In3AlP3As (Amm2), +1.2% biaxial strain in the (010) plane by PBEsol => calculated band gap 0.69 eV
tetragonal CoNiCu$_{2}$ (I$\bar{4}$m2, #119) by r2SCAN => calculated band gap 0.00 eV
α-nickel(II) sulfide by HSE06 => calculated band gap 0.00 eV; vs observed: band gap = 0.15 eV (hexagonal NiAs-type, low-temperature phase, single crystal, optical reflectivity)
trigonal hafnium tungstate (HfW$_{2}$O$_{8}$) (P$\bar{3}$m1, #164), +1.6% biaxial strain parallel to (0001) by DD-r²SCANH => calculated band gap 6.81 eV